compound & space group & case & method & remark & result & experiment \\
\hline
AgSnBi & F$\bar{4}$3m & Au-for-Ag substitution ($\mathrm{Au_{Ag}}$), x_Au = 12.5% & r2SCAN & - & lattice constant a 6.903 Å; mean distance from the doped site to its 8 nearest neighbours 2.974 Å; change in volume per atom -0.061 % & - \\
ordered W$_5$Ge$_{0.5}$Si$_{2.5}$ & C2 & Al-for-Si substitution ($\mathrm{Al_{Si}}$) (next to 2 Ge and 8 W), 1 in every 10 substituted & r2SCAN & - & lattice constant a 10.87 Å; lattice constant b 9.680 Å; lattice constant c 4.956 Å; mean distance from the doped site to its 10 nearest neighbours 2.614 Å; change in volume per atom 0.523 % & - \\
Ag & Fm-3m & Nb substituting for Ag, 1 in 27 & r2SCAN & - & lattice constant a 4.109 Å; mean distance from the doped site to its 12 nearest neighbours 2.901 Å; change in volume per atom 0.468 % & - \\
cubic cadmium(II) telluride & - & Si-for-Te substitution ($\mathrm{Si_{Te}}$), x_Si = 12.5% & r2SCAN & - & lattice constant a 6.488 Å; mean distance from the doped site to its 4 nearest neighbours 2.608 Å; change in volume per atom -3.201 % & - \\
In (indium metal) & I4/mmm & Li on a lattice site ($\mathrm{Li_{In}}$), 1 in every 32 substituted & PBEsol & doubtful: the k-mesh, or the interpolation on it, may be too coarse & lattice constant a 3.177 Å; lattice constant c 4.999 Å & - \\
La7Bi2SbN2 & I4/mmm & - & r2SCAN & - & lattice constant a 5.049 Å; lattice constant c 27.00 Å & - \\
K2Sb2SSe3 & P1 & - & HSE06 & - & lattice constant a 6.559 Å; lattice constant b 6.696 Å; lattice constant c 7.138 Å; density 3.670 g/cm³; mean distance to the nearest neighbour 2.714 Å; mean distance from Se to its 2 nearest neighbours 2.724 Å & - \\
W2MoSi5C8 & R3m & Ge substituting for C (site 1 of 8), 4.17% Ge & r2SCAN & - & lattice constant a 3.136 Å; lattice constant c 65.44 Å; mean distance from the doped site to its 3 nearest neighbours 2.277 Å; change in volume per atom 2.780 % & - \\
ferroelectric LN & R3c & Si-for-Li substitution ($\mathrm{Si_{Li}}$), x_Si = 25% & r2SCAN & - & lattice constant a 5.120 Å; lattice constant c 13.94 Å; mean distance from the doped site to its 6 nearest neighbours 1.804 Å; change in volume per atom -0.268 % & - \\
MnSbS2Cl & Pnma & P substituting for S (5-fold site), 1 in 16 & r2SCAN & not the ground state & lattice constant a 9.497 Å; lattice constant b 3.808 Å; lattice constant c 12.35 Å; mean distance from the doped site to its 5 nearest neighbours 2.698 Å; change in volume per atom -0.778 % & - \\
UNi$_4$Sn & F$\bar{4}$3m & Bi-for-Sn substitution ($\mathrm{Bi_{Sn}}$), 1 in every 4 substituted & PBEsol & - & lattice constant a 6.971 Å; mean distance from the doped site to its 16 nearest neighbours 2.957 Å; change in volume per atom 1.129 % & - \\
scheelite-type CaMoO4 & I41/a & - & r2SCAN & - & lattice constant a 5.236 Å; lattice constant c 11.39 Å & a = 5.225, c = 11.432 Å (powellite, synthetic, annealed at 1000 C) \\
FeNiO$_4$Sn & Imma & Cu$_{\mathrm{Fe}}$, substituted fraction x = 1/4 & r2SCAN & - & lattice constant a 5.990 Å; lattice constant b 6.261 Å; lattice constant c 8.525 Å; mean distance from the doped site to its 4 nearest neighbours 2.062 Å; change in volume per atom -0.627 % & - \\
Ti4SnN2O & P-6m2 & - & r2SCAN & - & lattice constant a 3.063 Å; lattice constant c 11.83 Å; density 6.119 g/cm³; mean distance to the nearest neighbour 2.205 Å; shortest distance between two atoms 2.072 Å & - \\
KSn$_2$Se$_4$ & P1 & Br-for-Se substitution ($\mathrm{Br_{Se}}$) (site 2 of 5), 1 in every 16 substituted & r2SCAN & - & lattice constant a 6.553 Å; lattice constant b 7.717 Å; lattice constant c 10.05 Å; mean distance from the doped site to its 2 nearest neighbours 2.833 Å; change in volume per atom 1.479 % & - \\
ordered ScOCl$_{0.5}$Br$_{0.5}$ & - & Te-for-Br substitution ($\mathrm{Te_{Br}}$) in a sheet, 1 in every 4 substituted & HSE06 & - & lattice constant a 3.538 Å; lattice constant b 3.936 Å; height between the outermost atoms 6.003 Å; mean distance from the doped site to its 2 nearest neighbours 2.936 Å; change in area per atom 0.454 % & - \\
PdTl$_2$Cl$_6$ & Fm$\bar{3}$m & - & HSE06 & - & lattice constant a 9.985 Å; density 4.857 g/cm³; mean distance to the nearest neighbour 2.584 Å; shortest distance between two atoms 2.312 Å & - \\
α-tungstic oxide & P4/ncc & Al-for-W substitution ($\mathrm{Al_{W}}$), 1 in every 8 substituted & r2SCAN & - & lattice constant a 5.258 Å; lattice constant c 7.882 Å; mean distance from the doped site to its 5 nearest neighbours 1.866 Å; change in volume per atom 0.624 % & - \\
MoRu$_6$Co$_3$ & P3m1 & Au-for-Ru substitution ($\mathrm{Au_{Ru}}$) (site 4 of 6), x_Au = 4.17% & PBEsol & - & lattice constant a 2.669 Å; lattice constant c 20.78 Å; mean distance from the doped site to its 12 nearest neighbours 2.687 Å; change in volume per atom 0.655 % & - \\
Cu3P2O8 & R3 & Ge substituting for P (site 2 of 2), 1 in 4 & r2SCAN & not the ground state & lattice constant a 7.950 Å; lattice constant c 8.316 Å; mean distance from the doped site to its 4 nearest neighbours 1.804 Å; change in volume per atom -1.415 % & - \\
Sr$_2$NiPt$_3$SiGe$_3$ & P$\bar{4}$m2 & - & r2SCAN & - & lattice constant a 4.322 Å; lattice constant c 10.11 Å; density 9.368 g/cm³; mean distance to the nearest neighbour 2.654 Å; mean distance from Si to its 4 nearest neighbours 2.484 Å; mean distance from Ge to its 4 nearest neighbours 2.490 Å & - \\
ordered PbSnS$_{1.75}$Se$_{0.25}$ & Pm & Sb-for-Sn substitution ($\mathrm{Sb_{Sn}}$) (site 1 of 4), 1 in every 8 substituted & PBEsol & - & lattice constant a 8.281 Å; lattice constant b 4.134 Å; lattice constant c 11.68 Å; mean distance from the doped site to its 6 nearest neighbours 2.815 Å; change in volume per atom 0.045 % & - \\
Ga2S2Te & I41md & Co substituting for Ga, 1 in 16 & HSE06 & - & lattice constant a 7.164 Å; lattice constant c 10.32 Å; mean distance from the doped site to its 4 nearest neighbours 2.405 Å; change in volume per atom 0.415 % & - \\
WAs$_2$ (tungsten diarsenide) & C2/m & - & r2SCAN & - & lattice constant a 9.077 Å; lattice constant b 3.349 Å; lattice constant c 7.713 Å & a = 9.085, b = 3.318, c = 7.69 Å (powder, X-ray diffraction, on the paper's own axes) \\
HfFeAuSi$_2$ & I$\bar{4}$m2 & - & r2SCAN & - & lattice constant a 3.799 Å; lattice constant c 10.29 Å; density 10.90 g/cm³; mean distance to the nearest neighbour 2.441 Å; mean distance from Fe to its 8 nearest neighbours 2.536 Å & - \\
Y2SbO2 & Fmmm & - & r2SCAN & - & lattice constant a 5.432 Å; lattice constant b 5.436 Å; lattice constant c 13.29 Å; density 5.612 g/cm³; mean distance to the nearest neighbour 2.476 Å; mean distance from Sb to its 20 nearest neighbours 3.705 Å & - \\
Sr$_2$MgAu$_4$Ge$_3$ & C222 & Ga-for-Ge substitution ($\mathrm{Ga_{Ge}}$) (4-fold site), 1 in every 9 substituted & r2SCAN & - & lattice constant a 6.315 Å; lattice constant b 6.326 Å; lattice constant c 10.90 Å; mean distance from the doped site to its 4 nearest neighbours 2.666 Å; change in volume per atom 0.148 % & - \\
CuGa4Al & I4/mcm & - & r2SCAN & - & lattice constant a 6.267 Å; lattice constant c 10.03 Å & - \\
Ga$_4$Al$_2$BP$_7$ & R3m & - & r2SCAN & - & lattice constant a 3.780 Å; lattice constant c 65.00 Å & - \\
Y$_2$OS$_2$ & P2$_1$/c & - & HSE06 & - & lattice constant a 8.263 Å; lattice constant b 6.872 Å; lattice constant c 6.849 Å; density 4.465 g/cm³; mean distance to the nearest neighbour 2.446 Å; β of the conventional cell 99.41 ° & a = 8.255, b = 6.885, c = 6.853 Å (293 K, X-ray diffraction, on the paper's own axes) \\
Ti2InN & P63/mmc & Ta substituting for Ti, 1 in 16 & r2SCAN & - & lattice constant a 3.068 Å; lattice constant c 14.07 Å; mean distance from the doped site to its 3 nearest neighbours 2.147 Å; change in volume per atom 0.267 % & - \\
ordered Cd$_{0.75}$Zn$_{0.25}$Se & P$\bar{4}$3m & - & r2SCAN & - & lattice constant a 6.018 Å & - \\